At the WC level, ZrN (Fm-3m) (on the lattice of TiN) shows a density of states within about 0.2 eV of the Fermi level of 0.256 states/eV per atom and a mean Fermi velocity of 12.26 10⁵ m/s.

According to PBE0@PBE, In<sub>4</sub>Se<sub>3</sub>S (P-3m1, trigonal) (P-3m1 order with 0% unlike pairs) has a calculated band gap of 1.7 eV.

According to BLYP, Pd<sub>3</sub>Cu<sub>3</sub>Si<sub>2</sub> (Pmmm, orthorhombic) has a formation energy of -0.1 eV per atom.

According to GGA-PBE, Ca<sub>3</sub>SiGe<sub>5</sub> (R3, rhombohedral) (-2.4% biaxial strain in the (0001) plane, other dimensions held) has a density of states within about 0.2 eV of the Fermi level of 0.109 states/eV per atom, an energy relative to the unstrained cell of 13.33 meV/atom and a mean in-plane stress, positive in tension of -3.932 GPa.

At the GGA-PBEsol level, Ti<sub>2</sub>SiGe (Pmmm, orthorhombic) (remark: without LO-TO splitting) shows a highest zone-center phonon of 367 cm⁻¹.

At the GGA-PBE level, ZnSiN2 (P3m1) shows a bulk modulus of 168 GPa.

At the MACE-MPA-0 (machine-learned potential) level, NbMoN2 (Pmm2) shows a formation energy of -0.7 eV per atom.

According to r²SCAN, InS (Fm-3m, cubic) (on the lattice of InSe) (remark: without LO-TO splitting) has a highest zone-center phonon of 46 cm⁻¹. When unstrained InS (Pnnm) is measured, the highest zone-centre phonon is 317.6 cm⁻¹ (single crystal, 300 K, Raman scattering).

According to HSE06+D3(BJ), GeSi<sub>3</sub>O<sub>8</sub> (P3, trigonal) (-1.6% uniaxial strain along [0001]) has a calculated smallest direct gap of 6.662 eV.

According to GGA-PBEsol, PbTiO<sub>2</sub>Se (P4mm, tetragonal) has an elastic Debye temperature of 292.6 K.

At the PBEsol+D3 level, CdHg<sub>3</sub>SeTe<sub>3</sub> (P4/mmm, tetragonal) shows a density of states within about 0.2 eV of the Fermi level of 0.507 states/eV per atom.

At the SevenNet-l3i5 (machine-learned potential) level, hexagonal NiTe (-0.5% biaxial strain in the (0001) plane) shows a lowest optical phonon at the zone centre (negative if imaginary) of 24.48 cm⁻¹.

According to PET-OMat-S (machine-learned potential), monoclinic Nb<sub>6</sub>C<sub>5</sub> (C2/m, monoclinic) (-1.2% uniaxial strain along [100]) has an energy relative to the unstrained cell of 1.874 meV/atom and a uniaxial stress, positive in tension of -4.028 GPa.

According to GGA-PBEsol, LiAg<sub>2</sub>Cd (Fm-3m, cubic) has a density of states within about 0.2 eV of the Fermi level of 0.300 states/eV per atom, a mean Fermi velocity of 11.84 10⁵ m/s, a shear modulus (Hill average) of 11.90 GPa, a Young's modulus (Hill average) of 33.89 GPa, an elastic constant C11 of 74.98 GPa and an elastic constant C12 of 74.56 GPa.

According to GGA-PBEsol, IrAs (P6<sub>3</sub>/mmc, hexagonal) (on the lattice of CoAs) has a density of states within about 0.2 eV of the Fermi level of 0.400 states/eV per atom and a mean Fermi velocity of 8.520 10⁵ m/s.

According to DFT-LDA, ScLaSi2O7 (C2) (remark: doubtful: it includes the strain energy of another functional's geometry) has a formation energy of -3.6 eV per atom.

At the GGA-PBEsol level, ZnMnTe<sub>2</sub> (Pmmm, orthorhombic) (+1.5% biaxial strain in the (010) plane) shows a magnetic moment of 0.0 μB per atom.

According to PET-MAD-S 1.6 (machine-learned potential), hexagonal alpha-Al<sub>2</sub>S<sub>3</sub> (+2% biaxial strain in the (0001) plane) has an energy relative to the unstrained cell of 3.676 meV/atom and a mean in-plane stress, positive in tension of 1.313 GPa.

At the PBE+D3(BJ) level, tetragonal BaO<sub>2</sub> (I4/mmm, tetragonal) shows a calculated smallest direct gap of 2.331 eV.

According to GGA-PBEsol, CoSi (P6<sub>3</sub>/mmc, hexagonal) has a bulk modulus of 199 GPa. Measurements on CoSi (P213) find a bulk modulus of 207 GPa.

At the LDA+SOC level, CsCl-type CuZr (-1% biaxial strain in the (111) plane) shows a mean Fermi velocity of 3.050 10⁵ m/s.

According to GGA-PBE, Zr<sub>3</sub>Nb<sub>3</sub>CN<sub>5</sub> (Cm, monoclinic) (on the lattice of Ta3Nb3CN5) has a density of states within about 0.4 eV of the Fermi level of 0.359 states/eV per atom.

At the GGA-PBE level, Y<sub>6</sub>ScGaN<sub>8</sub> (C2/m, monoclinic) (-1% uniaxial strain along [001]) shows an electron effective mass of 0.22 electron masses.

According to PET-OMat-S (machine-learned potential), InGa3N4 (P-6m2) has a volume of 13 Å³ per atom.